First-principles data

In the lab, LaIrSi3 (I4mm) shows a volume of 17.99 Å³/atom (diffraction). We ran PBEsol on LaIrSi3 (I4mm) and found that its V/N is 18 A^3/atom.
We ran MACE-MPA-0 (machine-learned potential) on Cu substituting for Zn (site 2 of 3) in CdZn3O4 (P3m1) (1 in 12) and found that its substitutional energy is 2.2 eV.
We ran PBE on a thin film exposing the (11-20) face of calcium disilicide (CaSi2) (approximately 8 Å thick) and found that its average DOS within approximately ±0.2 eV of the Fermi level is 0.337 states/eV per atom.
When the (110) surface of WMo3 (Cmme) (7.8 Å film) is calculated with PBE, the E_surf is 3.1 J m⁻².
When the N_O defect (site 5 of 5) in Ba4Zr2HfTiO12 (I4mm) (4.17% N doping) is calculated with HSEsol, the calculated energy of the lowest unoccupied state relative to the highest occupied state is 1.858 eV, the net magnetic moment of the simulation cell (spin only) is 1 Bohr magnetons and the largest atomic spin magnetic moment is 0.530 Bohr magnetons.
We ran PBE+D3 on the neutral F_i defect in cassiterite (tin(IV) oxide) (supercell of 24 atoms, under tin-rich conditions) (remark: doubtful: it includes the strain energy of another functional's geometry) and found that its formation energy E_f is 1.3 eV.
We ran PBEsol on ordered Ge0.375Sn0.25Si0.375 (Cm) and found that its mean Si–neighbor distance (4 nearest neighbors) is 2.466 Å and its mean Sn–neighbor distance (4 nearest neighbors) is 2.603 Å.
We ran optB88-vdW on the neutral Sb_Te defect (next to 2 Bi and 1 Sb) in a sheet of BiSbSTe2 (20 atoms per supercell) (remark: doubtful) and found that its work function φ is 5.4 eV.
When a (110)-oriented HfNbC2 surface (P4/mmm) (t_film = 9.1 Å) is calculated with LDA, the work function φ is 3.9 eV.
When TaAlB4 (Pmmm) is calculated with PBE, the average DOS within approximately ±0.4 eV of the Fermi level is 0.197 states/eV per atom.
We ran PBE on a (100)-oriented AgCuIn4 surface (I422) (t_film = 6.9 Å) and found that its E_surf is 0.5 J m⁻².
We ran PBE on the Bi_Te defect in coloradoite (mercury(II) telluride) (12.5% Bi doping) and found that its unit-cell parameter a is 6.677 Å, its average distance from the dopant site to its 4 nearest neighbors is 2.867 Å and its relative change in volume per atom is 0.887 %.
We ran r2SCAN on a (010)-oriented In4AlGaAs6 surface (Cm) (t_film = 18.9 Å) and found that its calculated direct band gap is 0.902 eV.
We ran PBEsol on a (100)-oriented HfNiGeSi surface (Pmn2_1) (t_film = 5.8 Å) and found that its E_surf is 1.5 J m⁻².
We ran PBE on Mg3ZnSi4N8 (P1) and found that its mean Mg–neighbor distance (4 nearest neighbors) is 2.100 Å.
When MgCdZnO3 (P2_1/m) is calculated with SevenNet-l3i5+D3(BJ) (machine-learned potential), the heat of formation is -1.7 eV atom⁻¹.